First-principles data

Crystal, Symmetry, Case, Functional, Result, lab value
Fe4Co3Ni, I4/mmm, +2.4% biaxial strain in the (100) plane, r2SCAN, "DOS near E_F (about ±0.2 eV) 0.790 states/eV per atom; spin polarisation of the electronic states near the Fermi level -64.94 %; largest local magnetic moment (spin contribution) 3.142 μ_B; E_strain 14.17 meV atom⁻¹; average in-plane normal stress (+ tensile, − compressive) 7.902 GPa", -
barium nickel phosphide (BaNi₂P₂), I4/mmm, "biaxial ε_∥ = -1%, (001) plane", PBE, lattice constant a 3.914 Å; c 12.10 Å; ρ_calc 5.672 g/cm³; mean nearest-neighbour distance 2.472 Å; shortest Ba–neighbor distance in the first coordination shell 3.368 Å; maximum first-shell Ba–neighbour separation r_max 4.133 Å, "unstrained BaNi2P2 (I4/mmm): a = 3.947, c = 11.82 Å"